DFT results

formula & symmetry & system & functional & remark & result & observed \\
\hline
TiZr2SiO8 & #35 & - & rigid-ion Morse (force field) & - & volume 11.1 Å³/atom & - \\
SnCSi6 & #160 & - & DFT (PBEsol) & - & lowest optical phonon at the zone centre (negative if imaginary) 89.44 cm⁻¹ & - \\
GeSc2Se2Te2 & - & nanosheet & DFT (PBE) & doubtful & ionization energy 4.83 eV & - \\
AgAu2N & P4/mmm & - & DFT (PBEsol) & - & formation energy 0.76 eV/atom & - \\
CrTaN2 & P4/mmm & - & MACE-MPA-0 (machine-learned potential) & - & lowest optical phonon at the zone centre (negative if imaginary) -98.95 cm⁻¹ & - \\
Ta3HfO8 & #148 & under 4.5 GPa & DFT (PBEsol) & - & lattice constant a 7.258 Å; lattice constant c 8.378 Å; density 11.07 g/cm³; mean distance to the nearest neighbour 2.028 Å; shortest distance from Ta to its first shell of neighbours 2.005 Å; longest distance from Ta to its first shell of neighbours 2.095 Å & - \\
Ti3GdF15 & #160 & - & PBE+U & - & volume 13.5 Å³/atom & - \\
ZnGeN2 & #160 & - & SevenNet-0 (machine-learned potential) & - & bulk modulus 156 GPa & - \\
ordered ScIn0.5Ga0.5S3 & #146 & - & DFT (PBEsol) & without LO-TO splitting & highest zone-center phonon frequency 342 cm-1 & - \\
TiPb3F10 & #47 & - & DFT (PBE) & - & hole mass (harmonic mean over directions) 1.555 m_e & - \\
Sn3N4 & I-43d & - & PET-OMat-S (machine-learned potential) & - & volume 15.3 Å³/atom & - \\
Zr2NbScF6 & #38 & under 6 GPa & rVV10 & - & volume 13.5 Å³/atom & - \\
beta-tridymite SiO2 & P63/mmc & -2% uniaxial strain along [1-100] & GLLB-SC & - & theoretical smallest direct gap 10.03 eV & unstrained SiO2 (P42/mnm): optical gap 8.75 eV (single crystal, 290 K, optical absorption threshold) \\
ordered BaHf0.25Zr0.25Ti0.5O3 & #38 & biaxial ε_∥ = +1%, (100) plane & DFT (r2SCAN) & doubtful & hole mass (harmonic mean over directions) 1.387 m_e & - \\
CuS & P42/mmc & +3% uniaxial strain along [110] & MACE-MPA-0 (machine-learned potential) & - & volume 18.1 Å³/atom & unstrained CuS (P63/mmc): volume 16.82 Å³/atom (55 K, diffraction) \\
Co3Pt3Fe2 & #99 & biaxial ε_∥ = +0.8%, (001) plane & EAM (force field) & - & volume 12.4 Å³/atom & - \\